Simulation summary

Mn1 S4 Y2 in Fd-3m
functional: rSCAN
remark: doubtful: it includes the strain energy of another functional's geometry
ΔE$_f$: -2.03 eV atom⁻¹

PtGe in P6$_3$/mmc, lattice parameters set to NiGe values
functional: DFT-r2SCAN
D(E) averaged from about 0.2 eV below to about 0.2 eV above E$_F$: 0.253 states/eV per atom

PbSn2HgSe4 in Cmmm
functional: DFT-PBEsol
atomic volume: 25.9 Å^3/atom

GaFe$_3$ in Immm
functional: DFT-r2SCAN
atomic volume: 12.2 Å^3/atom
lab value: GaFe3 (Pm-3m): volume 12.67 Å³/atom (diffraction)

VScSb in I4/mmm
functional: DFT-r2SCAN
atomic volume: 19.5 Å^3/atom

Hg$_3$MgTe$_4$ in P$\bar{4}$3m
functional: DFT-PBEsol
bulk modulus B$_0$: 40 GPa

SrPt2GaAl in I-4m2
functional: MACE-MPA-0 (machine-learned potential)
VRH shear modulus G: 26.28 GPa
Young's modulus E in the Hill approximation: 71.15 GPa
elastic stiffness constant C$_{11}$: 109.5 GPa
elastic stiffness constant C$_{12}$: 53.67 GPa
elastic stiffness constant C$_{13}$: 73.44 GPa
elastic stiffness constant C$_{33}$: 116.8 GPa

Ni4CoAl5 in P4/mmm
functional: DFT-HSE06
elastic stiffness constant C$_{33}$: 200.9 GPa
elastic stiffness constant C$_{44}$: 130.0 GPa
ν$_{VRH}$: 0.319
aggregate compressional wave velocity V$_P$: 6.700 km/s
speed of sound (shear waves, polycrystal): 3.456 km/s
θ$_D$ from elastic constants: 508.5 K

Cu$_2$LaAsP in Cmmm
functional: AM05
remark: doubtful: it includes the strain energy of another functional's geometry
energy per atom referenced to the Cmcm atomic arrangement: 2.326 meV/atom

CdLi$_2$Te$_2$ in P2$_1$/m, at p = 1 GPa
functional: evGW@r²SCAN
calculated energy band gap: 2.07 eV

Ge4SPoTe2 in Fmm2, +2.4% biaxial strain in the (001) plane, other dimensions held
functional: DFT-PBEsol
remark: doubtful: the gap is so narrow that the bands may be crossed or inverted
calculated smallest direct gap: 0.087 eV

TaRh2Al in P4/mmm, -3% uniaxial strain along [110], other dimensions held
functional: DFT-HSE06
D(E) averaged from about 0.2 eV below to about 0.2 eV above E$_F$: 0.354 states/eV per atom
average Fermi velocity: 8.191 10⁵ m/s
strain energy E$_s$: 16.50 meV/atom
tension-positive uniaxial stress: -12.70 GPa